First-principles data

[r2SCAN+rVV10] CdCl in C2/m: calculated energy gap of a single layer in vacuum = 2.98 eV
[r2SCAN] PbSCNCl in P-1: static relative permittivity = 18.8
[PBEsol, quasi-harmonic to first order] Ir3Zr3Hf2H in P63/mcm: αL (directional mean, 300 K, PBEsol) = 9.7 ppm/°C, average linear thermal expansion coefficient from 300 to 1000 K calculated with PBEsol = 10.5 ppm/°C, PBEsol Grüneisen parameter γ at 300 K = 2.20, PBEsol temperature derivative of pressure at constant volume at 300 K = 5.07 MPa/K
[r2SCAN+rVV10] PbCaTe2 in P4/mmm: static relative permittivity = 60.1
[r2SCAN] CsKAsP2 in Fmmm: electron DOS mass = 1.658 m_e, m*e along the lightest axis = 0.36 m_e, maximum directional electron effective mass = 6.85 m_e, energy separation to the next conduction band at the CBM = 0.78 eV, DOS effective mass md* for holes = 0.743 m_e, smallest principal effective mass of holes = 0.505 m_e
[r2SCAN] cinnabar-type HgSe in P3221: electronic dielectric constant = 9.49 [expt.: HgSe (zincblende, F-43m): electronic permittivity 15.9]
[r2SCAN] LaCoN in P42/mmc: density = 7.05 g/cm^3, crystal binding energy relative to isolated atoms = 5.33 eV atom⁻¹, density of states at the Fermi level = 0.259 per eV per atom
[r2SCAN] PdBaSi3 in I4mm: logarithmic average phonon frequency ω_log in r2SCAN = 19.2 meV, intrinsic London penetration depth calculated with r²SCAN = 50 nm, ξ_clean (r²SCAN) = 181 nm, Fermi-surface variation of the superconducting energy gap Δ calculated with r2SCAN = 42 %, twice the first moment of the Eliashberg function α²F(ω) in r2SCAN = 343 meV²
[r2SCAN+rVV10] BiKP2S6 in Pc: calculated lowest direct bandgap = 1.80 eV [expt.: BiKP2S6 (P21): band gap 2.3 eV (powder, 295 K, UV-vis diffuse reflectance)]
[PBEsol with the coupling to phonons] Y2BeGe2 in P4/mbm: Sommerfeld coefficient = 5.15 mJ/(mol K²)
[r2SCAN] RbKAgPS4 in I-4: mean atomic volume = 26.6 Å^3/atom
[at 0 K, PBEsol] Ca3La(BO3)3 in Amm2: largest clamped electro-optic coefficient = 3.45 pm/V, largest product of refractive index cubed and clamped Pockels coefficient = 19.2 pm/V, maximum ratio of clamped n³r to the dielectric constant in the field direction = 1.20 pm/V